{"formula": "Ga2NSb", "sg": "Pmc2_1", "case": "P = 4 GPa", "xc": "DFT (PBEsol)", "density of states within about 0.2 eV of the Fermi level [states/eV per atom]": 0.224}
{"formula": "AuNa4IBrCl", "sg": "P2/m", "case": "-0.8% uniaxial strain parallel to [001]", "xc": "hybrid DFT (HSE06)", "calculated smallest direct gap [eV]": 2.889}
{"formula": "A15 Mo3Si", "sg": "Pm-3n", "xc": "SevenNet-0 (machine-learned potential)", "volume [Å³/atom]": 14.9, "experiment": "volume 14.58 Å³/atom (diffraction)"}
{"formula": "Zn2Rb2OSe2", "sg": "C2/m", "xc": "hybrid DFT (HSE06)", "calculated band gap [eV]": 3.03}
{"formula": "InMgNO", "sg": "Pmc2_1", "xc": "DFT (PBEsol)", "remark": "doubtful", "hole mass (harmonic mean over directions) [m_e]": 1.521}
{"formula": "HfPdNi", "sg": "I4mm", "xc": "DFT (r2SCAN)", "lattice constant a [Å]": 3.291, "lattice constant c [Å]": 8.523, "density [g/cm³]": 12.36, "mean distance to the nearest neighbour [Å]": 2.693}
{"formula": "BiScS2", "sg": "C2/c", "case": "-0.8% uniaxial strain parallel to [010]", "xc": "DFT (PBEsol)", "density of states within about 0.2 eV of the Fermi level [states/eV per atom]": 0.134, "energy relative to the unstrained cell [meV/atom]": 0.335, "uniaxial stress, positive in tension [GPa]": -0.530}
{"formula": "Al3CuPt4", "sg": "P4/mmm", "xc": "MACE-MPA-0 (machine-learned potential)", "lowest optical phonon at the zone centre (negative if imaginary) [cm⁻¹]": 51.13}
{"formula": "Hg6SeTe5", "sg": "P-4m2", "xc": "TASK", "calculated band gap [eV]": 0.00}
{"formula": "Al2ZnCuAu2Sc2", "sg": "P-4m2", "xc": "HSE12", "calculated band gap [eV]": 0.00}
{"formula": "Y2PtAl3", "sg": "R-3m", "xc": "DFT (PBEsol)", "lowest optical phonon at the zone centre (negative if imaginary) [cm⁻¹]": 94.48, "resistivity from phonons at 300 K (in the basal plane) [μΩ cm]": 26.90, "resistivity from phonons at 300 K (along c) [μΩ cm]": 19.12, "electron-phonon coupling constant λ": 0.314, "electrons' mean free path at 300 K [nm]": 6.747}
{"formula": "IrSb2", "sg": "Fm-3m", "xc": "DFT (PBEsol)", "lowest optical phonon at the zone centre (negative if imaginary) [cm⁻¹]": 143.6, "electron-phonon coupling constant λ": 0.440, "electrons' mean free path at 300 K [nm]": 9.902}